DFT results

compound	symmetry	case	observed	functional	elastic constant C12 [GPa]	elastic constant C44 [GPa]	largest spin moment on one atom [μB]
nickel monoxide (NiO)	F-43m, No. 216	with the lattice vectors of ZnO	unstrained NiO (rocksalt (cubic), antiferromagnetic, Fm-3m): ordered moment = 1.77 μB (for Ni)	DFT (PBEsol)	87.08	46.05	1.505